DFT results

At the SCAN level, the (10-11) surface of rhombohedral As3 P1 (#166) (21.7 Å thick) (remark: doubtful: it includes the strain energy of another functional's geometry) shows a surface energy γ of 0.3 J/m2.
At the WC level, a (001)-oriented film of Fe (t ≈ 7 Å, outermost Fe atoms replaced with Mn) shows a theoretical band-gap energy of 0.0 eV.
According to PBE+D3(BJ), Cl incorporated on the Se sublattice (ClSe) in 1T-PtSe2 (#164) (biaxial ε_∥ = -1.5% on (0001), doping level 1/18) has a lattice parameter along the a axis of 3.715 angstrom, a cell parameter along the c axis of 4.966 angstrom, a doped-site bond distance d_avg, averaged over the 3 nearest neighbours of 2.583 angstrom and a ΔV_atom/V_atom of 0.660 %.
According to PBEsol, trigonal ordered Cd0.5Mg0.5S0.5Te0.5 (#156) has a lattice parameter along the a axis of 4.324 angstrom, a cell parameter along the c axis of 7.049 angstrom, a density of 4.311 g/cm^3, a ⟨d_NN⟩ of 2.548 angstrom and a closest atom–atom distance of 2.434 angstrom.
According to WC, the (001) surface of Zr2N (P42/mnm) (8.2 Å film) (remark: doubtful: it includes the strain energy of another functional's geometry) has a surface energy γ of 2.4 J/m2.
According to MACE-MPA-0 (machine-learned potential), the (010) surface of orthorhombic ordered Sn0.5Ge0.5O2 (#65) (9.8 Å thick) has a surface energy γ of 1.1 J/m2.
At the r2SCAN level, the (11-20) surface of trigonal C1 Ge1 Si2 (#156) (8.7 Å thick) shows an E_vac − E_CBM of 4.4 eV.
According to SCC-DFTB (tight binding), the (111) surface of Ag (12.0 Å thick) has a density of states N(E) averaged over approximately E_F ± 0.2 eV of 0.356 states/eV per atom.
At the PBE level, Ag incorporated on the Cu sublattice (AgCu) in tetragonal Cu1 Rh2 S4 (#141) (1/4 substitution) (remark: doubtful) shows a density of states N(E) averaged over approximately E_F ± 0.4 eV of 0.486 states/eV per atom.
At the r2SCAN level, AuCrS2 (R-3m) shows a highest spin magnetic moment among all atomic sites of 3.028 Bohr magnetons.
According to PBE, the (010) surface of orthorhombic Ge2 Si3 Sn1 (#44) (4.0 Å film with H-terminated surfaces) has a valence band maximum below the vacuum level of 4.6 eV.
According to PBE, cubic La4 N3 P1 (#221) (remark: doubtful: the cell and its end members may not have kept one structure) has an E_mix (ref. LaN and LaP, both Fm-3m) of 232.4 meV per atom.
At the PBE level, Hg6ZnSeTe6 (R3m) shows a lattice parameter along the a axis of 4.624 angstrom and a cell parameter along the c axis of 79.24 angstrom.
According to PBE0@PBE, the (10-10) surface of hexagonal K1 Mg1 Sb1 (#186) (4.2 Å thick) has a valence band maximum below the vacuum level of 4.3 eV.
According to HSE06, triclinic S3 Se1 Sn6 Te2 (#2) has a theoretical E_LUMO − E_HOMO of 0.000 eV.
According to LDA, monoclinic As2 S8 Ti1 Zn1 (#5) has a theoretical widest DOS gap near the Fermi level E_F of 0.234 eV and a theoretical E_LUMO − E_HOMO of 0.234 eV.
At the PBEsol level, P substituting for S in Cd2SSe (R3m) (1 in 7) shows a lattice parameter along the a axis of 4.206 angstrom, a cell parameter along the c axis of 20.59 angstrom, a doped-site bond distance d_avg, averaged over the 4 nearest neighbours of 2.488 angstrom and a ΔV_atom/V_atom of -0.001 %.
According to PBE, the (11-20) surface of trigonal Al2 Ga1 Si1 Sr1 (#164) (4.2 Å thick) has a surface energy γ of 0.8 J/m2.
According to PBE+D3(BJ), the (101) surface of tetragonal Bi2 O2 Se1 (#139) (3.7 Å thick) has an E_vac − E_CBM of 3.4 eV.
According to PBEsol, zincblende HgTe has an average volume per atom of 35 Å3/atom. In experiments on it, the volume is 33.85 Å³/atom (diffraction).
At the SevenNet-l3i5+D3(BJ) (machine-learned potential) level, the neutral Al vacancy (VAl) (site 4 of 4) in monoclinic Al2 Ga1 N3 (#8) (pure-element reservoirs, 36-atom supercell) shows an energy of formation of 9.8 eV.
At the HSEsol level, rhombohedral Al1 O4 Sc1 Zn1 (#160) shows a theoretical band-gap energy of 4.1 eV.
According to revPBE+D3(BJ), neutral Ga on the Al site (GaAl) (site 3 of 3) in rhombohedral Al5 Ga1 N6 (#146) (calculated in a cell of 48 atoms) has a theoretical widest DOS gap near the Fermi level E_F of 3.634 eV and a theoretical E_LUMO − E_HOMO of 3.634 eV.
According to PBEsol, In incorporated on the Zn sublattice (InZn) in rhombohedral O3 Zn1 Zr1 (#161) (1/8 substitution) has a substitution energy E_sub of 1.8 eV.